DFT results

formula  symmetry  case  functional  remark  result  experimental value
rhombohedral ordered InP₀.₅Sb₀.₅  R3̄m  +2% biaxial strain in the (0001) plane  DFT-PBEsol  -  lattice constant a 4.010 Å; lattice constant c 20.74 Å; density 6.596 g/cm³; mean distance to the nearest neighbour 2.823 Å; shortest distance from P to its first shell of neighbours 2.751 Å; longest distance from P to its first shell of neighbours 2.751 Å  -
orthorhombic TaTiSi₂  Cmmm  -  DFT-r2SCAN  -  formation energy -0.37 eV per atom  -
orthorhombic Ti₂N₂ClBr  Pmm2  -  revPBE  doubtful  hole mass (harmonic mean over directions) 0.301 m_e  -
trigonal ZrNbN₂  P3m1  -  DFT (LDA)  -  density of states within about 0.4 eV of the Fermi level 0.406 states/eV per atom  -
Ru2Cu3Al3  P-6m2  -  DFT-PBE  -  formation energy -0.13 eV per atom  -
rhombohedral SrZrO₂  R3m  -  DFT-r2SCAN  -  formation energy -2.66 eV per atom  -
LiAgSbNi3O8  R3m  -  PET-OMat-S (machine-learned potential)  -  shear modulus (Hill average) 32.76 GPa; Young's modulus (Hill average) 89.61 GPa; elastic constant C11 150.2 GPa; elastic constant C12 88.70 GPa; elastic constant C13 84.30 GPa; elastic constant C33 210.8 GPa  -
matlockite-type yttrium oxychloride  -  -  DFT-PBEsol  -  theoretical band gap 5.15 eV  -
cubic GaAlO₃  Pm3̄m  -  AM05  -  density of states within about 0.2 eV of the Fermi level 0.427 states/eV per atom  -
ε-iron monosilicide  -  -  DFT-PBE  -  bulk modulus 220 GPa  bulk modulus = 173 GPa (B20, ultrasonic spectroscopy)
CdMn3Te4  P-3m1  +1% uniaxial strain along [11-20]  SevenNet-0 (machine-learned potential)  not the ground state  volume 24.8 Å³ per atom  -
h-TiAl₂  -  -2.4% uniaxial strain along [100]  DFT-PBE  -  lowest optical phonon at the zone centre (negative if imaginary) 219.3 cm⁻¹  -
BiAlO3  P63/mmc  -  DFT-r2SCAN  -  density 7.365 g/cm³; mean distance to the nearest neighbour 1.963 Å; lattice constant a 3.500 Å; lattice constant c 12.07 Å; mean distance from the Bi site to its 6 nearest neighbours 2.352 Å  BiAlO3 (perovskite, R3c): density = 8.201 g/cm³ (from unit-cell volume)
cubic GeZrO₃  Pm3̄m  -  RPBE  -  Poisson's ratio (Hill average) 0.305; longitudinal speed of sound in a polycrystal 7.160 km/s; transverse speed of sound in a polycrystal 3.795 km/s; elastic Debye temperature 519.2 K  -
ScInN2  P-4m2  -  PW91  -  hole mass (harmonic mean over directions) 1.148 m_e  -
tetragonal Sr₂PbHf₃O₉  P4/mmm  at 4 GPa  DFT-PBE  -  lattice constant a 4.111 Å; lattice constant c 12.34 Å; density 8.460 g/cm³; mean distance to the nearest neighbour 2.221 Å  -